Calculated properties

CsPdBr3 (C2/m)
functional: HSE06
calculated Eg: 2.70 eV

La3CoGaS7 (P63), neutral S vacancy (site 3 of 3), 24-atom cell
functional: PBEsol+DMFT
maximum PM-phase persistent d-shell moment: 1.540 Bohr magnetons
largest instantaneous d-shell magnetic moment: 1.773 Bohr magnetons

CaLa3Te4 (Cmmm), neutral Ca vacancy, 32-atom cell
functional: optB88-vdW
electronic DOS in a window of about ±0.4 eV centered on the Fermi energy: 0.494 states/eV per atom

MgScAu₂Si₂ (No. 187)
functional: PET-OMat-S (machine-learned potential)
bulk modulus B0: 97 GPa

ordered GaP₀.₆₂₅As₀.₃₇₅ (No. 160), neutral As_Ga defect (site 2 of 8), 48-atom cell, from the pure elements
functional: r2SCAN
defect formation energy: 2.69 eV

FeCo₃Ni₈ (No. 162)
functional: LDA
remark: doubtful: it includes the strain energy of another functional's geometry
enthalpy of formation: 0.01 eV/atom

ordered FeGa₀.₅Al₀.₅ (No. 225), neutral V_Ga defect, 32-atom cell
functional: AM05
remark: doubtful
cell spin magnetic moment: 12.68 Bohr magnetons

Cs3PS3 (R3m), neutral P-on-S antisite, 28-atom cell
functional: HSE06
calculated largest eigenvalue gap in the neighborhood of the Fermi level: 1.468 eV
calculated highest occupied to lowest unoccupied eigenvalue gap: 1.468 eV
cell spin magnetic moment: 1 Bohr magnetons
highest spin magnetic moment among all atomic sites: 0.182 Bohr magnetons

HfSSe (No. 8), atomically thin sheet, 1 layer
functional: PET-OMat-S+D3(BJ) (machine-learned potential)
enthalpy of formation: -1.42 eV/atom

RbIO₃(100) (No. 31), 12.6 Å film
functional: LDA
calculated direct gap Eg,dir: 3.270 eV
measured: bulk RbIO3 (R3m): optical gap = 4.0 eV (at an unstated temperature)

RuFe₂Al₃(110) (No. 123), 4.1 Å film
functional: SevenNet-l3i5 (machine-learned potential)
surface energy: 2.09 J/m2

Cd₃Tl₂Sb₃ (No. 2), Al_Cd defect (3-fold site), 1 in 12
functional: TM
remark: doubtful: it includes the strain energy of another functional's geometry
substitution energy: 0.42 eV

TlMnSbI₆(112̄0) (No. 149), 7.5 Å film
functional: HSE06
magnetic moment per atom: 0.56 μ_B/atom

AuBi, (110)-cut slab, about 10 Å thick, with Cu for the outermost Au
functional: r2SCAN
work function φ: 4.29 eV

TaCoGe (No. 215)
functional: MACE-MPA-0 (machine-learned potential)
enthalpy of formation: -0.14 eV/atom

TaMo3ReS10 (Cm), sheet, 2 layers
functional: r²SCAN+D3(BJ)
remark: doubtful
EA: 4.86 eV

L12 TiCo3 (Pm-3m)
functional: WC
electronic DOS in a window of about ±0.4 eV centered on the Fermi energy: 1.270 states/eV per atom
spin polarization P close to the Fermi level: -44.40 %
highest spin magnetic moment among all atomic sites: 0.954 Bohr magnetons

CaSiN₂(110) (No. 122), 3.7 Å film
functional: HSE06
calculated Eg: 3.18 eV
measured: bulk CaSiN2 (orthorhombic, Pbca): optical gap = 4.16 eV (powder, diffuse reflection spectrum)

Mn₂Co₃Ni₃ (No. 99), neutral V_Ni defect (next to 4 Co, 4 Mn and 4 Ni), 32-atom cell
functional: r2SCAN
average outward breathing displacement of the defect's nearest neighbours: -0.017 Å
max. displacement of host atoms: 0.055 Å

Pb₂GeBr₆ (No. 162)
functional: r²SCAN+rVV10
cell length a: 7.370 Å
cell parameter along the c axis: 6.366 Å
ρ_calc: 5.359 g/cm3
average nearest-neighbor distance ⟨dNN⟩: 2.878 Å
average layer spacing d_avg: 6.366 Å

CeRh₂Ge₂(100) (No. 139), 6.2 Å film
functional: HSE06
calculated Eg: 0.00 eV

TiCu₂Al (No. 225), Pt_Al defect, 1 in 8
functional: TM
electronic DOS in a window of about ±0.4 eV centered on the Fermi energy: 0.402 states/eV per atom

AuCu₆Sn₅ (No. 6), neutral Sn_Cu defect (next to 1 Au, 2 Cu and 5 Sn), 24-atom cell, from the pure elements
functional: PBEsol
defect formation energy: 0.51 eV

LaZnNiGe₂(100) (No. 119), 6.2 Å film
functional: PBEsol
work function φ: 4.01 eV

Na4UO5 (I4/m), neutral Na vacancy, 40-atom cell
functional: r2SCAN
cell spin magnetic moment: 0.998 Bohr magnetons
highest spin magnetic moment among all atomic sites: 0.083 Bohr magnetons

HfIr₂In(100) (No. 139), 6.4 Å film
functional: HSE06
remark: doubtful: it includes the strain energy of another functional's geometry
surface energy: 2.26 J/m2

Zn₆TeS₅ (No. 157)
functional: r2SCAN
me*: 0.19 m₀

La₂ScTe₂S₂(100) (No. 139), 7.2 Å film
functional: HSE06
calculated Eg: 0.00 eV

Ca₂CoPt₃Si₄ (No. 115), neutral Co_Si defect (site 2 of 3), 30-atom cell, from the pure elements
functional: r²SCAN+rVV10
remark: doubtful: it includes the strain energy of another functional's geometry
defect formation energy: 1.38 eV

Pt5Ag6 (Cm), Au substituting for Pt (next to 8 Ag and 4 Pt), 1 in 15
functional: PBEsol
electronic DOS in a window of about ±0.4 eV centered on the Fermi energy: 0.527 states/eV per atom

FeNi₅ (No. 38), Au_Fe defect, 1 in 6
functional: r²SCAN+rVV10
electronic DOS in a window of about ±0.4 eV centered on the Fermi energy: 1.054 states/eV per atom
spin polarization P close to the Fermi level: -71.67 %
cell spin magnetic moment: 35.37 Bohr magnetons
highest spin magnetic moment among all atomic sites: 3.061 Bohr magnetons

Fe3PtPd2 (Pmmm), (110) surface, 4.3 Å film
functional: r2SCAN
electronic DOS in a window of about ±0.2 eV centered on the Fermi energy: 0.657 states/eV per atom
highest spin magnetic moment among all atomic sites: 3.245 Bohr magnetons